{"compound": "Tb3CuSnS7", "space_group": "P63", "method": "r2SCAN meta-GGA", "density [g/cm³]": 5.71, "energy above competing phases [meV/atom]": 4, "observed": "density = 5.79 g/cm³ (hexagonal, calculated from X-ray cell)"}
{"compound": "Sr2NdRuO6", "space_group": "P21/c", "method": "r2SCAN meta-GGA", "remark": "4f moments left out", "largest atomic moment [μB]": 1.62, "magnetisation [T]": 0.00, "lead of parallel spins over the best other order [meV per magnetic atom]": -28}
{"compound": "sodalite-type Ca4Al6O12S", "space_group": "I-43m, cubic", "method": "r2SCAN meta-GGA", "net magnetic moment [μB/atom]": 0.0}
{"compound": "BaBe2N2", "space_group": "I4/mcm", "method": "r2SCAN meta-GGA", "formation energy [eV/atom]": -1.1}
{"compound": "murdochite-type Ni6MnO8", "space_group": "Fm-3m, cubic", "method": "the RPA on the spins' coupling (on r2SCAN+U's orbitals)", "lead of parallel spins by the RPA [meV per magnetic atom]": -95}
{"compound": "PtSe", "space_group": "P42/mmc", "method": "HSE06 hybrid DFT", "formation energy [eV/atom]": -0.5}
{"compound": "O8 V3 Zn1", "space_group": "Iba2, orthorhombic", "method": "r2SCAN+U", "volume [Å³/atom]": 12, "observed": "volume = 12.44 Å³/atom (diffraction)"}
{"compound": "Zr6NiBi2", "space_group": "P-62m", "system": "temperature: 300", "method": "r2SCAN meta-GGA", "share of the heat-carrying phonons' scattering that is by four-phonon collisions at 300 K by the Boltzmann equation in r2SCAN [%]": 3.0, "free path beyond which half of the heat is carried at 300 K by the Boltzmann equation in r2SCAN [nm]": 57.0}
{"compound": "Ga2 Hg3 Se6", "space_group": "R3, rhombohedral", "method": "r2SCAN+rVV10", "density [g/cm³]": 6.76, "energy above competing phases [meV/atom]": 52, "cohesive energy [eV/atom]": 2.65}
{"compound": "Au2 Ba1 Cd5", "space_group": "Immm, orthorhombic", "system": "(112) face", "method": "r2SCAN meta-GGA", "surface energy [J/m2]": 0.7}
{"compound": "Nb7 S8", "space_group": "P3m1, trigonal", "method": "r2SCAN meta-GGA", "density [g/cm³]": 5.93, "energy above competing phases [meV/atom]": 54, "cohesive energy [eV/atom]": 5.75, "states at Fermi level [per eV per atom]": 0.56}
{"compound": "Al1 Cd1 Ga1 Se4", "space_group": "I-4, tetragonal", "method": "r2SCAN+rVV10", "shear modulus [GPa]": 22, "Young's modulus [GPa]": 55}
{"compound": "Co2 Fe1 Mn1", "space_group": "P4/mmm, tetragonal", "method": "r2SCAN meta-GGA", "theoretical band gap [eV]": 0.0}
{"compound": "Li2 Sb1 Se3", "space_group": "P-1, triclinic", "method": "r2SCAN meta-GGA", "formation energy [eV/atom]": -0.8}
{"compound": "defect chalcopyrite HgGa2Te4", "space_group": "I-4", "method": "the RPA on a reaction (on r2SCAN's orbitals)", "energy to give off solid Te by the RPA [eV per Te atom]": 0.44}
{"compound": "Bi3 In1 S6", "space_group": "P21/m, monoclinic", "method": "rev-vdW-DF2", "theoretical band gap [eV]": 1.2}
{"compound": "Ru1 Y2", "space_group": "I4/mcm, tetragonal", "system": "(211) face", "method": "r2SCAN meta-GGA", "work function [eV]": 2.7}
{"compound": "B2 IrAl", "space_group": "Pm-3m, cubic", "method": "r2SCAN+DMFT at 600 K with a fixed double counting", "magnetic ions' share of the states at the poorer edge of the gap by DMFT, taken as 0 if there is no gap or a wide band sets it [%]": 0.00}
{"compound": "Mn2Ti3Sn(PO4)6", "space_group": "R3", "system": "(10-14) surface", "method": "r2SCAN meta-GGA", "surface energy [J/m2]": 1.0}
{"compound": "Ba6 Ga4 O15 Sc2", "space_group": "P2/c, monoclinic", "method": "r2SCAN meta-GGA", "net magnetic moment [μB/atom]": 0.0}
{"compound": "Be1 N4 Si2 Zn1", "space_group": "Pc, monoclinic", "method": "r2SCAN meta-GGA", "volume [Å³/atom]": 9}
{"compound": "ordered Mg0.25Zn0.75Se", "space_group": "I-42m, tetragonal", "method": "r2SCAN meta-GGA", "density [g/cm³]": 4.72, "energy above competing phases [meV/atom]": 11, "cohesive energy [eV/atom]": 3.02}
{"compound": "SrMg2N2", "space_group": "P-3m1", "method": "AFQMC on cohesion (with the RPA's size correction)", "cohesive energy by AFQMC [eV per atom]": 3.77, "share of the cohesive energy that comes from correlation [%]": 48}
{"compound": "Co6 Fe1", "space_group": "R-3, rhombohedral", "system": "(0001) face", "method": "r2SCAN meta-GGA", "surface energy [J/m2]": 2.4}
{"compound": "C2 Nb1 Ta2", "space_group": "C2/c, monoclinic", "method": "PBEsol+DMFT at 600 K with a fixed double counting", "magnetic ions' share of the states at the poorer edge of the gap by DMFT, taken as 0 if there is no gap or a wide band sets it [%]": 0.00}
{"compound": "Cs3Bi (cesium bismuthide)", "space_group": "Fm-3m, cubic", "system": "(331) face", "method": "r2SCAN meta-GGA", "surface energy [J/m2]": 0.2}
{"compound": "delafossite AgScO2", "space_group": "R-3m", "method": "r2SCAN meta-GGA", "density [g/cm³]": 5.57, "energy above competing phases [meV/atom]": -32, "cohesive energy [eV/atom]": 5.64}
{"compound": "NaSbF6 (sodium hexafluoroantimonate)", "space_group": "Fm-3m, cubic", "method": "HSE06 hybrid DFT", "theoretical band gap [eV]": 7.7}
{"compound": "Cs3 F7 Mg2", "space_group": "I4/mmm, tetragonal", "method": "HSE06 hybrid DFT", "theoretical band gap [eV]": 8.6}
{"compound": "Al1 Fe1 H6 Li1", "space_group": "P63, hexagonal", "system": "(10-10) face, no spin", "method": "r2SCAN meta-GGA", "surface energy [J/m2]": 0.8}
{"compound": "ordered Cs0.5Li0.5Cl", "space_group": "P4/nmm, tetragonal", "method": "HSE06 hybrid DFT", "theoretical band gap [eV]": 6.6}
{"compound": "NdSb (neodymium antimonide)", "space_group": "P4/mmm, tetragonal", "method": "r2SCAN+rVV10", "density [g/cm³]": 7.71, "energy above competing phases [meV/atom]": 326, "states at Fermi level [per eV per atom]": 0.29}